DFT results

Ca$_{2}$Fe$_{2}$Pb$_{2}$C (#12), (001)-plane biaxial strain: -1.5%; r²SCAN; a-axis length: 11.20 Å; unit-cell parameter b: 4.158 Å; unit-cell edge length c: 7.460 Å; ρ$_{calc}$: 7.318 g/cm³; mean nearest-neighbour distance: 2.254 Å; shortest bond length from C to its first coordination sphere: 1.743 Å
V$_{2}$NbGa$_{2}$ (#127); r²SCAN; a-axis length: 6.782 Å; unit-cell edge length c: 3.237 Å; ρ$_{calc}$: 7.457 g/cm³; mean nearest-neighbour distance: 2.505 Å; shortest bond length from Nb to its first coordination sphere: 2.675 Å; d$_{max}$ from Nb to its first coordination shell: 3.237 Å
Al$_{5}$N$_{3}$PAs (#44); HSE; a-axis length: 3.471 Å; unit-cell parameter b: 3.471 Å; unit-cell edge length c: 23.23 Å; ρ$_{calc}$: 3.356 g/cm³; mean nearest-neighbour distance: 2.063 Å
TaNbCN (R-3m), +2.4% uniaxial strain along [0001]; r²SCAN; a-axis length: 3.129 Å; unit-cell edge length c: 31.64 Å; ρ$_{calc}$: 11.14 g/cm³; mean nearest-neighbour distance: 2.200 Å; shortest bond length from Ta to its first coordination sphere: 2.152 Å; d$_{max}$ from Ta to its first coordination shell: 2.311 Å
WVTe$_{4}$ (#8); r2SCAN+rVV10; a-axis length: 14.29 Å; unit-cell parameter b: 3.495 Å; unit-cell edge length c: 6.367 Å; ρ$_{calc}$: 8.277 g/cm³; mean nearest-neighbour distance: 2.700 Å; β angle of the conventional unit cell: 109.9 degrees
CePd2Al3In5 (Cm, no. 8); GGA-PBEsol; a-axis length: 12.15 Å; unit-cell parameter b: 4.677 Å; unit-cell edge length c: 9.394 Å; ρ$_{calc}$: 7.392 g/cm³; mean nearest-neighbour distance: 2.677 Å; β angle of the conventional unit cell: 122.0 degrees
YCoIr$_{4}$ (#65); r²SCAN; a-axis length: 5.323 Å; unit-cell parameter b: 8.728 Å; unit-cell edge length c: 4.226 Å; ρ$_{calc}$: 15.51 g/cm³; mean nearest-neighbour distance: 2.581 Å; shortest bond length from Co to its first coordination sphere: 2.473 Å
TiAl3-type Pd$_{3}$In (#139), (001)-plane biaxial strain: -3%; r²SCAN; a-axis length: 4.003 Å; unit-cell edge length c: 7.899 Å; ρ$_{calc}$: 11.39 g/cm³; mean nearest-neighbour distance: 2.812 Å; shortest bond length from Pd to its first coordination sphere: 2.812 Å; d$_{max}$ from Pd to its first coordination shell: 2.830 Å; vs measured: unstrained Pd3In (I4/mmm): a = 4.1, c = 7.476 Å